Computed values

Q: What does DFT-r2SCAN give for half-Heusler ScPtSb?
A: The lattice parameter a is 6.357 Å, the ρ is 9.356 g/cm^3, the average nearest-neighbor distance ⟨dNN⟩ is 2.753 Å and the mean Sb–neighbor distance (4 nearest neighbors) is 2.753 Å.
As measured, it has a = 6.312 Å (powder).